DFT results

Task: estimate the DFT-r2SCAN result for LaCo3Pd2 in Cmmm (-3% uniaxial deformation along [010]).
Answer: longest distance from Co to its first shell of neighbours 2.660 Å and mean transverse strain 1.215 %

Task: estimate the DFT-r2SCAN result for Rb2CsKAg4S4 in C2/m (biaxially strained by +1% in the (100) plane).
Answer: volume 27.6 Å³/atom

Q: What does DFT-PBEsol give for In2Ga2NSb3 in P3m1 (at the lattice parameters of In2Al2NSb3)?
A: The density of states within about 0.2 eV of the Fermi level is 0.196 states/eV per atom.

Task: estimate the DFT-HSE06 result for Cu3Au-type ZrPt3 (biaxially strained by -0.75% in the (001) plane).
Answer: volume 16.0 Å³/atom
When unstrained ZrPt3 (Pm-3m) is measured, the volume is 15.88 Å³/atom (diffraction).